With PET-OMAD-S (machine-learned potential), we obtain for B2 Ga3 P3 Sb2 in R3m (+0.5% equibiaxial strain in (0001)) an energy relative to the unstrained cell of 0.465 meV/atom and a mean in-plane stress, positive in tension of 0.791 GPa.
Calculations on GeSe (germanium selenide) in Cmc2$_1$ with HSE06+D3(BJ) yield a volume of 25 Å³/atom. In experiments on GeSe (Pnma), the volume is 22.57 Å³/atom (diffraction).
With DFT (PBEsol), we obtain for RbCsZn2AsP in C2/m a longitudinal speed of sound in a polycrystal of 3.892 km/s, a transverse speed of sound in a polycrystal of 2.326 km/s and an elastic Debye temperature of 253.7 K.
With PBEsol+D3(BJ), we obtain for Mg7 Se2 Te5 in R3m (+5.4% shear deformation between [11$\bar{2}$0] and [0001]) a calculated band gap of 1.8 eV.